ScInN2 (space group C2/m), -0.8% biaxial strain in the (001) plane / PBEsol / average volume per atom: 11.8 Å³ per atom
h-BN (space group P6_3/mmc, hexagonal) / LDA / average volume per atom: 8.8 Å³ per atom; vs experimental value: volume = 9.04 Å³/atom (diffraction)
orthorhombic In3Ga2P3As2 (space group Imm2, orthorhombic), +1.5% biaxial strain in the (010) plane / r2SCAN / average volume per atom: 25.0 Å³ per atom
zinc-blende SiGe (space group F-43m), +0.8% biaxial strain in the (110) plane / PET-MAD-S 1.6 (machine-learned potential) / average volume per atom: 21.6 Å³ per atom
tetragonal ZrWZn6 (space group P4/mmm, tetragonal) / LDA / average volume per atom: 14.2 Å³ per atom
tetragonal Li2ClF (space group P4/mmm, tetragonal), +3% uniaxial strain along [100] / PBE / average volume per atom: 13.5 Å³ per atom
hexagonal NbAg (space group P6_3/mmc, hexagonal) / MACE-MPA-0 (machine-learned potential) / average volume per atom: 21.1 Å³ per atom
Rb2ClBr (space group P4/mmm) / PBE / average volume per atom: 34.5 Å³ per atom